Formula, Space group, System, Theory, Remark, Result, observed
cubic Laves phase Co2Zr, -, -, r²SCAN, -, electron-phonon coupling constant λ 0.559; electrons' mean free path at 300 K 2.068 nm, -
GaLi3, "Fm-3m, No. 225", -, r²SCAN, doubtful: two programs disagree under PBEsol, electron-phonon coupling constant λ 0.625, -
AgGaSc, "Imm2, No. 44", -, r²SCAN, -, electron-phonon coupling constant λ 0.231; electrons' mean free path at 300 K 9.423 nm, -
AuInNiSn, "P3m1, No. 156", ε_biax = +1.5% in the (11-20) plane, r²SCAN, -, electron-phonon coupling constant λ 0.431; electrons' mean free path at 300 K 10.31 nm, -
NbSiW, "Pmmn, No. 59", -, r²SCAN, -, electron-phonon coupling constant λ 0.493; electrons' mean free path at 300 K 4.510 nm, -
palladium (Pd), "Fm-3m, No. 225", -, GGA-PBEsol, -, electron-phonon coupling constant λ 0.327; electrons' mean free path at 300 K 7.671 nm, -
TiAl2, P2/m, -, GGA-PBEsol, -, electron-phonon coupling constant λ 0.275; electrons' mean free path at 300 K 7.578 nm, -
Co2MoTaW2, "Fmm2, No. 42", -, r²SCAN, -, electron-phonon coupling constant λ 0.606; electrons' mean free path at 300 K 2.244 nm, -
TiW3, "Fm-3m, No. 225", -, r²SCAN, -, electron-phonon coupling constant λ 0.369; electrons' mean free path at 300 K 9.403 nm, -
TaZr3Ga2, Fmm2, -, r²SCAN, -, electron-phonon coupling constant λ 0.438; electrons' mean free path at 300 K 4.005 nm, -
NbMo2CN2, Amm2, -, r²SCAN, -, electron-phonon coupling constant λ 0.325; electrons' mean free path at 300 K 9.420 nm, -
Cu2VZn3, "P4/mmm, No. 123", -, GGA-PBEsol, doubtful, electron-phonon coupling constant λ 0.350, -
Al3Zr2, "Fdd2, No. 43", -, GGA-PBEsol, -, electron-phonon coupling constant λ 0.326; electrons' mean free path at 300 K 5.617 nm, -
B2 ScZn, -, -, GGA-PBEsol, -, electron-phonon coupling constant λ 0.326; electrons' mean free path at 300 K 4.471 nm, -
MgRh2Si, Fm-3m, -, GGA-PBEsol, -, electron-phonon coupling constant λ 0.143; electrons' mean free path at 300 K 37.02 nm, -
C3NTi3V, "Amm2, No. 38", -, r²SCAN, -, electron-phonon coupling constant λ 0.505; electrons' mean free path at 300 K 4.587 nm, -
C4TaWZr2, "P2/m, No. 10", using the TaWV2C4 cell parameters, GGA-PBEsol, -, electron-phonon coupling constant λ 0.469; electrons' mean free path at 300 K 8.443 nm, -
BS3Sc4, "Cmmm, No. 65", -, r²SCAN, -, electron-phonon coupling constant λ 0.216; electrons' mean free path at 300 K 11.84 nm, -
VNbW2C2, Pm, -, r²SCAN, -, electron-phonon coupling constant λ 0.365; electrons' mean free path at 300 K 7.822 nm, -
Nb3Sb, "Pm-3n, No. 223", -, r²SCAN, -, electron-phonon coupling constant λ 0.341; electrons' mean free path at 300 K 5.275 nm, "electron–phonon coupling constant 0.3 (polycrystal, by McMillan's formula, McMillan equation)"
TaVW2, "Imm2, No. 44", using the TaNbW2 cell parameters, r²SCAN, -, electron-phonon coupling constant λ 0.493; electrons' mean free path at 300 K 6.686 nm, -
HfMoTaW, "Cmm2, No. 35", using the TiTaWMo cell parameters, GGA-PBEsol, -, electron-phonon coupling constant λ 0.617; electrons' mean free path at 300 K 6.231 nm, -
La3MgO, "Pm-3m, No. 221", -, r²SCAN, -, electron-phonon coupling constant λ 0.444; electrons' mean free path at 300 K 5.322 nm, -
TaNbMo2, Pm, -, r²SCAN, -, electron-phonon coupling constant λ 0.353; electrons' mean free path at 300 K 11.34 nm, -
Be5Cu, "F-43m, No. 216", using the Be5Pd cell parameters, r²SCAN, -, electron-phonon coupling constant λ 0.354; electrons' mean free path at 300 K 15.91 nm, -
Mo3Nb5, "Cmmm, No. 65", using the V5Mo3 cell parameters, GGA-PBEsol, -, electron-phonon coupling constant λ 0.345; electrons' mean free path at 300 K 14.77 nm, -
Y2PtPd, Fm-3m, -, r²SCAN, -, electron-phonon coupling constant λ 0.348; electrons' mean free path at 300 K 8.804 nm, -
AlSnZnZr, "Pmmm, No. 47", -, r²SCAN, -, electron-phonon coupling constant λ 0.693; electrons' mean free path at 300 K 5.717 nm, -
N3TiW2, "Cm, No. 8", -, r²SCAN, -, electron-phonon coupling constant λ 0.478; electrons' mean free path at 300 K 5.807 nm, -
C3W4, "Cmmm, No. 65", using the V4C3 cell parameters, r²SCAN, -, electron-phonon coupling constant λ 0.725; electrons' mean free path at 300 K 4.581 nm, -
PdNi3Si4, Amm2, +1% biaxial strain in the (100) plane, GGA-PBEsol, -, electron-phonon coupling constant λ 0.279; electrons' mean free path at 300 K 11.59 nm, -
YLaSi2, Amm2, on the lattice of CaLaSi2, r²SCAN, -, electron-phonon coupling constant λ 0.364; electrons' mean free path at 300 K 4.690 nm, -